Task: estimate the DFT (PBEsol) result for B1 zirconium carbide.
Answer: cell volume per atom 12.7 Å³/atom
Experimentally, ZrC (Fm-3m) has a volume of 12.98 Å³/atom (298 K, diffraction).

Task: estimate the DFT (PBEsol) result for cubic Ge1 Pb1 (F4̄3m).
Answer: DOS near EF (about ±0.2 eV) 0.199 states/eV per atom and Fermi-surface average of vF 8.115 10⁵ m/s

Task: estimate the MACE-MPA-0 (machine-learned potential) result for TiC (P63/mmc).
Answer: cell volume per atom 10.6 Å³/atom
In experiments on TiC (Fm-3m), the volume is 10.13 Å³/atom (diffraction).

Task: estimate the DFT (PBE) result for cubic ordered Al₀.₇₅Sc₀.₂₅N (P4̄3m) (ε_[110] = -1.6%, uniaxial).
Answer: theoretical density 3.271 g cm⁻³, mean distance to the closest neighbouring atom 1.940 angstrom, shortest N–X distance (X in the first shell) 1.921 angstrom, first-shell N bond distance (max.) 2.061 angstrom and mean ε_trans 0.453 %

Q: What does DFT (PBEsol) give for monoclinic C1 N3 Nb1 Ta3 (Cm) (under an applied pressure of 6 GPa)?
A: The calculated bandgap energy is 0.00 eV.

Task: estimate the mBJ result for β-gallium nitride.
Answer: calculated direct band gap 2.708 eV
Experiment gives GaN (F-43m) a band gap of 3.3 eV (zincblende, 0 K, direct).

Task: estimate the PET-OMat-S (machine-learned potential) result for orthorhombic Fe1 Mn1 Ni5 Pt1 (Imma).
Answer: GH 92.45 GPa, VRH-averaged elastic modulus E 236.5 GPa, maximum zone-centre phonon frequency ω_max of the modelled cell 271.6 cm^-1, total energy with respect to the Amm2-ordered phase -0.883 meV/atom, νH 0.279 and longitudinal sound velocity vl (polycrystalline) 5.366 km s⁻¹

Task: estimate the PBE+D3(BJ) result for ZrSSe (C2/m) (-0.75% uniaxial strain along [010]).
Answer: first-shell Se bond distance (max.) 2.694 angstrom and mean ε_trans 0.128 %

Q: What does DFT (PBEsol) give for trigonal Co10 Fe3 Pt1 (P3m1) (+2% (0001) biaxial strain)?
A: The DOS near EF (about ±0.4 eV) is 1.199 states/eV per atom, the spin polarization near EF is -47.20 %, the largest local magnetic moment (spin contribution) is 2.468 Bohr magnetons, the E(ε) − E(0) is 11.88 meV/atom and the average in-plane stress (tensile positive) is 8.084 GPa.

Q: What does PBE0 give for NiAs-type MnSe (P63/mmc) (-2% biaxial strain in the (0001) plane)?
A: The largest local magnetic moment (spin contribution) is 4.374 Bohr magnetons.

Q: What does DFT (PBEsol) give for trigonal Al2 As3 Ga1 (P3m1) (-2.4% (0001) biaxial strain)?
A: The lattice parameter a is 3.926 angstrom, the c lattice constant is 9.974 angstrom, the theoretical density is 4.347 g cm⁻³, the mean distance to the closest neighbouring atom is 2.427 angstrom, the shortest Al–X distance (X in the first shell) is 2.424 angstrom and the first-shell Al bond distance (max.) is 2.459 angstrom.

Q: What does DFT (PBE) give for WTaAl2 (P3m1)?
A: The DOS near EF (about ±0.4 eV) is 0.691 states/eV per atom.

Q: What does DFT (PBEsol) give for tetragonal Fe1 Ni1 Pt2 (P4/mmm) (+3% (110) biaxial strain)?
A: The DOS near EF (about ±0.2 eV) is 0.821 states/eV per atom, the Fermi-surface average of vF is 3.308 10⁵ m/s, the spin polarization near EF is -53.52 %, the largest local magnetic moment (spin contribution) is 3.235 Bohr magnetons, the E(ε) − E(0) is 30.11 meV/atom and the average in-plane stress (tensile positive) is 12.39 GPa.

Task: estimate the DFT (PBEsol) result for rhombohedral ordered Cd₀.₈Zn₀.₂S₀.₆Se₀.₄ (R3m).
Answer: cell volume per atom 25.0 Å³/atom

Q: What does DFT (PBE) give for cubic Ba1 Bi1 Li1 O6 Te1 (F4̄3m)?
A: The theoretical density is 7.326 g cm⁻³, the mean distance to the closest neighbouring atom is 2.138 angstrom, the lattice parameter a is 8.057 angstrom and the ⟨dNN⟩ (Bi site, 12-fold coordination) is 2.849 angstrom.

Task: estimate the PBE+rVV10L result for trigonal ordered In₀.₅Al₀.₅As₀.₅Sb₀.₅ (P3m1) (+1.5% (101̄0) biaxial strain).
Answer: cell volume per atom 30.0 Å³/atom

Q: What does r2SCAN meta-GGA give for tetragonal Co1 Fe2 Pd1 (P4/mmm) ([100]–[001] shear strain: +1.5%) (remark: doubtful: it relaxed to a cell whose proportions differ from the given one's by over 8%)?
A: The magnetic moment per atom is 2.08 Bohr magnetons per atom.

Q: What does DFT-LDA give for trigonal S5 Se1 Sn3 (P3m1) (-2.25% biaxial strain parallel to (0001), zero out-of-plane strain)?
A: The calculated bandgap energy is 0.56 eV.

Q: What does PBE+D3(BJ) give for Sc2CO5 (Imm2)?
A: The theoretical density is 3.256 g cm⁻³, the mean distance to the closest neighbouring atom is 1.643 angstrom, the lattice parameter a is 3.226 angstrom, the lattice constant b is 4.360 angstrom, the c lattice constant is 13.19 angstrom and the first-shell ⟨d⟩ at the Sc site is 2.192 angstrom.

Task: estimate the DFT (PBEsol) result for monoclinic ZrO2 (P21/c) (+2% biaxial strain in the (001) plane).
Answer: lattice parameter a 5.231 angstrom, lattice constant b 5.317 angstrom, c lattice constant 5.215 angstrom, theoretical density 5.738 g cm⁻³, mean distance to the closest neighbouring atom 2.111 angstrom and shortest O–X distance (X in the first shell) 2.082 angstrom
Experimentally, ZrO2 (P21/c) has a = 5.147, b = 5.205, c = 5.319 Å (powder XRD, on the paper's own axes). Experimentally, unstrained ZrO2 (monoclinic, P21/c) has a density of 5.83 g/cm³ (theoretical density).

Task: estimate the SevenNet-0 (machine-learned potential) result for RuNb3O8 (R-3).
Answer: lowest optical phonon frequency at Γ (imaginary shown as negative) -92.75 cm^-1

Task: estimate the DFT (PBE) result for tetragonal C2 Mo1 Ta1 (P4/mmm) (ε_[110] = -2%, uniaxial).
Answer: DOS near EF (about ±0.2 eV) 0.474 states/eV per atom, E(ε) − E(0) 9.337 meV/atom and tension-positive uniaxial stress -14.28 GPa

Q: What does PW91 give for rock-salt lanthanum phosphide (Fm3̄m) (remark: doubtful)?
A: The DOS near EF (about ±0.2 eV) is 0.081 states/eV per atom.

Task: estimate the DFT (PBE) result for monoclinic ordered Mg₀.₅Cd₀.₂₅Zn₀.₂₅O (Pm) (-1.6% (001) biaxial strain).
Answer: E(ε) − E(0) 3.307 meV/atom and average in-plane stress (tensile positive) -2.403 GPa

Task: estimate the HSE06@PBE result for monoclinic Hf1 O8 Si1 Zr2 (C2/m).
Answer: calculated direct band gap 4.413 eV

Q: What does DFT (PBE) give for Nb8Al2C3N3 (P-3m1) (+1.5% uniaxial strain along [0001])?
A: The cell volume per atom is 12.9 Å³/atom.

Q: What does PBE+D3 give for Te4Se5 (P1) (P1 order with 22% unlike pairs) (remark: doubtful: it includes the strain energy of another functional's geometry)?
A: The total energy minus that of the P1 configuration in which 89% of pairs are unlike is 33.93 meV/atom.

Task: estimate the HSE06 hybrid DFT result for a freestanding sheet of S1 Se1 Sn1 (isotropic in-plane strain of -1.6%) (remark: doubtful).
Answer: CBM depth below vacuum 5.01 eV

Q: What does r2SCAN+rVV10 give for trigonal As1 B1 In1 N1 (P3m1) (constrained to the GaBNAs lattice) (remark: doubtful)?
A: The DOS near EF (about ±0.2 eV) is 0.290 states/eV per atom and the Fermi-surface average of vF is 8.498 10⁵ m/s.

Q: What does DFT-LDA give for rhombohedral Co4 Mn3 (R3̄m) (-2% (0001) biaxial strain)?
A: The calculated bandgap energy is 0.00 eV.

Q: What does WC give for trigonal ordered MoS₀.₅SeTe₀.₅ (P3m1) (+1.5% (0001) biaxial strain)?
A: The orientationally averaged effective hole mass (harmonic average) is 0.830 m_0.

Q: What does SevenNet-0 (machine-learned potential) give for trigonal F6 Li1 Na5 (P3̄m1)?
A: The elastic constant C44 is 29.52 GPa.